{"formula": "TiZr2C2", "sg": "C2/m, monoclinic", "xc": "the RPA on formation and cohesion (on r²SCAN's orbitals)", "remark": "from hcp Zr and hcp Ti", "formation energy by the RPA [eV per atom]": -0.81}
{"formula": "LaPd4In2", "sg": "I4/mmm", "xc": "the RPA on formation and cohesion (on r²SCAN's orbitals)", "remark": "from fcc In", "formation energy by the RPA [eV per atom]": -0.72}
{"formula": "IrGe4", "sg": "P3121, trigonal", "xc": "the RPA on formation and cohesion (on r²SCAN's orbitals)", "formation energy by the RPA [eV per atom]": -0.11, "cohesive energy by the RPA [eV per atom]": 4.65}
{"formula": "β-diniobium nitride", "sg": "P-31m, trigonal", "xc": "the RPA on formation and cohesion (on r²SCAN's orbitals)", "formation energy by the RPA [eV per atom]": -0.98, "cohesive energy by the RPA [eV per atom]": 7.22, "measured": "formation enthalpy = -255.6 kJ/mol (298.15 K, combustion bomb calorimetry)"}
{"formula": "cubic nickel oxide", "xc": "the RPA on formation and cohesion (on r²SCAN's orbitals)", "remark": "from ferromagnetic fcc Ni and O2 molecules", "formation energy by the RPA [eV per atom]": -1.13, "measured": "formation enthalpy = -240 kJ/mol (cubic, 298 K)"}
{"formula": "antiperovskite Mg3AsN", "sg": "Pm-3m", "xc": "the RPA on formation and cohesion (on r²SCAN's orbitals)", "remark": "from grey As", "formation energy by the RPA [eV per atom]": -0.90}
{"formula": "MnTa", "sg": "Pm-3m, cubic", "xc": "the RPA on formation and cohesion (on r²SCAN's orbitals)", "remark": "from α-Mn", "formation energy by the RPA [eV per atom]": -0.23}
{"formula": "AlGa2Pt2", "sg": "P-3m1, trigonal", "xc": "the RPA on formation and cohesion (on r²SCAN's orbitals)", "formation energy by the RPA [eV per atom]": -0.77, "cohesive energy by the RPA [eV per atom]": 4.74}
{"formula": "Pd2Ni", "sg": "I4/mmm, tetragonal", "xc": "the RPA on formation and cohesion (on r²SCAN's orbitals)", "formation energy by the RPA [eV per atom]": -0.04, "cohesive energy by the RPA [eV per atom]": 3.84}
{"formula": "Ga7ScN8", "sg": "Cm, monoclinic", "xc": "the RPA on formation and cohesion (on r²SCAN's orbitals)", "formation energy by the RPA [eV per atom]": -0.74, "cohesive energy by the RPA [eV per atom]": 4.56}
{"formula": "rutile germanium dioxide", "xc": "the RPA on formation and cohesion (on r²SCAN's orbitals)", "formation energy by the RPA [eV per atom]": -1.88, "cohesive energy by the RPA [eV per atom]": 4.81, "measured": "formation enthalpy = -580.1 kJ/mol, or -2.004 eV/atom (298.15 K), cohesive energy = 340.9 kcal/mol (rutile)"}
{"formula": "InSc3N2", "sg": "P63/mmc, hexagonal", "xc": "the RPA on formation and cohesion (on r²SCAN's orbitals)", "remark": "from fcc In", "formation energy by the RPA [eV per atom]": -1.54}